hybrid DFT (HSE06) run on tetragonal CuGa₃As₂Te₂ (space group #115) finished: calculated VBM–CBM gap = 0.95 eV
hybrid DFT (HSE06) run on cubic ZrV₄Hf (space group #216), constrained to the ZrV₄W lattice finished: calculated VBM–CBM gap = 0.00 eV
r²SCAN+D3(BJ) run on monoclinic HfZrTiSeS₅ (space group #8) finished: calculated VBM–CBM gap = 0.58 eV
RS-DDH run on Mg3HgO4 (space group Imm2) finished: calculated VBM–CBM gap = 2.73 eV
hybrid DFT (HSE06) run on monoclinic CaLa₂Co₂ (space group #10) finished: calculated VBM–CBM gap = 0.00 eV
MS0 run on chalcopyrite silver gallium sulfide (space group #122), (001) biaxial strain, ε = -4.5% finished: calculated VBM–CBM gap = 1.47 eV [lab value: unstrained AgGaS2 (I-42d): band gap = 2.65 eV]
hybrid DFT (HSE06) run on B20 RuGe, uniaxially strained by -1% along [110] finished: calculated VBM–CBM gap = 0.59 eV [lab value: unstrained RuGe (B20 cubic, P213): band gap = 0.15 eV (ceramic, electrical resistivity)]
DFT (PBEsol) run on hexagonal SrHgO₂ (space group #194) finished: calculated VBM–CBM gap = 2.43 eV
DFT (LDA) run on orthorhombic Sc₃InN₄ (space group #65) finished: calculated VBM–CBM gap = 0.61 eV
hybrid DFT (HSE06) run on cubic VGaF₃ (space group #221) finished: calculated VBM–CBM gap = 1.85 eV
hybrid DFT (HSE06) run on monoclinic Pb₆Bi₃IBr₂ (space group #12) finished: calculated VBM–CBM gap = 0.00 eV
LAK run on tetragonal IrRh₂Zn (space group #139) finished: calculated VBM–CBM gap = 0.00 eV
DFT (PBEsol) run on monoclinic nickel tungstate, (010) biaxial strain, ε = +0.75% (remark: not the ground state) finished: calculated VBM–CBM gap = 0.35 eV [lab value: unstrained NiWO4 (monoclinic wolframite, P2/c): band gap = 3.0 eV (powder, 300 K, optical absorption)]
hybrid DFT (HSE06) run on triclinic Sn₅PbO₈ (space group #2) finished: calculated VBM–CBM gap = 2.01 eV
HISS run on tetragonal NbNi₂Si₃ (space group #115), constrained to the VNi₂Si₃ lattice finished: calculated VBM–CBM gap = 0.00 eV
HSE06+D3 run on monoclinic GeIBr₂ (space group #12) finished: calculated VBM–CBM gap = 3.25 eV
DFT (LDA) run on Si5C (space group I-4m2), +2.25% biaxial strain in the (001) plane, other dimensions held finished: calculated VBM–CBM gap = 0.00 eV
PBEsol0+SOC run on tetragonal Zn₂SnGeN₄ (space group #82), uniaxial ε_[001] = +1%, ε_⊥ = 0 finished: calculated VBM–CBM gap = 2.56 eV
DFT (LDA) run on rhombohedral HgPbF₆ (space group #148), constrained to the HgSnF₆ lattice finished: calculated VBM–CBM gap = 1.32 eV
r²SCANh run on In5AlAs2Sb4 (space group P3m1) finished: calculated VBM–CBM gap = 0.29 eV
DFT (PBEsol) run on rhombohedral In₂GaAl₂Sb₅ (space group #160) finished: calculated VBM–CBM gap = 0.00 eV
DD-RSH-CAM run on dry ice (carbon dioxide), at p = 2 GPa finished: calculated VBM–CBM gap = 12.49 eV
hybrid DFT (HSE06) run on Cd4SSe3 (space group Pm), -1.6% biaxial strain in the (001) plane finished: calculated VBM–CBM gap = 1.62 eV
DFT (PBEsol) run on TiAlSi (space group P-62m) finished: calculated VBM–CBM gap = 0.00 eV
DFT (r2SCAN) run on zinc-blende magnesium selenide finished: calculated VBM–CBM gap = 3.34 eV [lab value: band gap = 4.05 eV (zinc blende, 300 K)]
DD-r²SCANH run on monoclinic BeAlSiPN₂ (space group #9) finished: calculated VBM–CBM gap = 2.62 eV
HSE06+D3(BJ) run on trigonal Zr₂TiS₂Se₄ (space group #156) finished: calculated VBM–CBM gap = 0.42 eV
evGW0@r²SCAN run on tetragonal perovskite strontium hafnate finished: calculated VBM–CBM gap = 6.38 eV [lab value: SrHfO3 (cubic perovskite, Pm-3m): band gap = 6.1 eV]
hybrid DFT (HSE06) run on rhombohedral YSc₂In₂N₅ (space group #166), (0001) biaxial strain, ε = -2.25% finished: calculated VBM–CBM gap = 2.23 eV
hybrid DFT (HSE06) run on ZrVP (space group P-62m) finished: calculated VBM–CBM gap = 0.00 eV
hybrid DFT (HSE06) run on hexagonal CdZnSn (space group #186) finished: calculated VBM–CBM gap = 0.00 eV
revTPSS run on tetragonal BeCdSn₂Sb₄ (space group #121) finished: calculated VBM–CBM gap = 0.00 eV